Calculated properties

At the DFT-r2SCAN level, barium lanthanum niobium oxide (Ba2LaNbO6) in C2/m, No. 12 shows a bulk modulus of 130 GPa.

According to DFT-PBEsol, CrB-type GaLa has a volume per atom of 26.5 Å³ per atom.

According to DFT-r2SCAN, ZrCd in P4/nmm has a line resistivity at 8 nm linewidth and 300 K (square cross-section, r2SCAN with any spin-orbit coupling correction) of 34.8 uOhm cm, a Drude momentum relaxation time of electrons at 300 K in r2SCAN, with any spin-orbit coupling correction included of 8.1 fs, a phonon-limited electrical resistivity at 77 K from the Ziman formula of 5.12 uOhm cm, a plasma frequency (r2SCAN, with any SOC correction) of 4.61 eV, a r2SCAN phonon-limited temperature coefficient of resistivity α at 300 K with any correction for spin-orbit coupling of 0.352 % per K and a resistivity anisotropy ρ_max/ρ_min (r2SCAN, with any spin-orbit correction) of 1.50.

According to DFT-r2SCAN, the (31-1) surface plane of silver cadmium gallium sulfide (AgCd2GaS4) in Cm, No. 8 has a surface energy γ of 0.38 J m⁻².

According to r2SCAN+rVV10, ordered In0.5Ga0.5As0.5P0.5 in R3m, No. 160 has a volume per atom of 24.0 Å³ per atom.

According to DFT-r2SCAN, yttrium zirconium nitride (Y2Zr2N3) in R-3m, No. 166 (remark: the magnetic order is undecided) has a maximum local moment m_max of 0.04 μB, a J_s of 0.03 T and an abs(P(E_F)) of 32 %.

At the DFT-PBEsol level, platinum boride (Pt5B2) in C2/c, No. 15 shows a net spin moment of 0.00 μB/atom.

At the DFT-r2SCAN level, holmium rhodium germanide (Ho4Rh7Ge6) in Im-3m, No. 229 shows an E_form of -1.03 eV atom⁻¹.

In the lab, MgTe2 (Pa-3) shows a volume of 28.89 Å³/atom (diffraction). According to r2SCAN+rVV10, pyrite-type MgTe2 has a volume per atom of 29.2 Å³ per atom.

According to DFT-r2SCAN, strontium chromium nitride (Sr5Cr2N7) in P-1, No. 2 has a volume per atom of 16.2 Å³ per atom.

At the r2SCAN+rVV10, with independent particles level, scandium telluride (Sc3Te4) in R3m, No. 160 shows a 365 nm k value of the film of 1.64 and a film refractive index at 365 nm of 2.50.

Experiment gives O2Zr (P42/nmc) a band gap of 5.8 eV (tetragonal). At the DD-RSH-CAM with spin-orbit coupling level, t-O2Zr shows a calculated bandgap energy of 6.62 eV.

According to r2SCAN+U, potassium gadolinium copper oxide (KGdCuO3) in Immm, No. 71 has a maximum local moment m_max of 6.85 μB, a J_s of 0.00 T and an energy by which FM order is favored over the best competing order of -6 meV per magnetic atom.

At the DFT-r2SCAN level, niobium vanadium oxide (NbVO5) in Cc, No. 9 shows an ε_s of 24.2.

At the DFT-r2SCAN level, calcium rhenium silicide (CaRe2Si2) in Imma, No. 74 shows a ρ_ph(300 K) along the best-conducting direction (r2SCAN) of 27.94 uOhm cm.

According to DFT-r2SCAN, monoclinic Li2SnO3 in C2/c has a net spin moment of 0.00 μB/atom.

According to HSE06+D3, InBr2 in Pnna has a volume per atom of 35.6 Å³ per atom.

At the r2SCAN's bands fitted to HSE06's (with spin-orbit coupling) level, GeTe2 in I-42d, No. 122 shows an E_g used (HSE06+SOC) of 0.61 eV.

According to Meep, on r2SCAN+rVV10, ScZr2In intermetallic in I4/mmm, No. 139 has a wire grid polarizer contrast ratio at 248 nm of 22.8 dB and a WGP transmission T (λ = 248 nm) of 44 %.

According to r2SCAN+rVV10, the (10-10) surface plane of copper antimonide (CuSb) in P6_3/mmc, No. 194 has a surface energy γ of 0.67 J m⁻².

At the DFT-HSE06 level, Ge2Te3 in C2, No. 5 shows a calculated lowest direct bandgap of 1.53 eV.

When IrSbS (Pca21) is measured, the volume is 18.23 Å³/atom (diffraction). According to DFT-r2SCAN, IrSbS in Pca21 has a volume per atom of 18.7 Å³ per atom.

According to AMSET (r2SCAN's bands fitted to HSE06's, with spin-orbit coupling), ordered Mg0.75Cd0.25Te in P-4m2, No. 115 (temperature: 600, bands: hse06, carriers: electrons, doping: 19) has an AMSET thermopower at n = 10¹⁹ cm⁻³ and T = 600 K of -180 uV/K.

According to DFT-r2SCAN, calcium zinc oxide (Ca3ZnO) in Pm-3m, No. 221 has a G-modulus of 32 GPa and a Young's modulus of elasticity of 79 GPa.